C5N5S3Cl (P21/c): calculated and measured properties

Volume: calculated: r2SCAN+rVV10 15.89 Å³/atom | experiment: 16.60 Å³/atom (293 K, diffraction)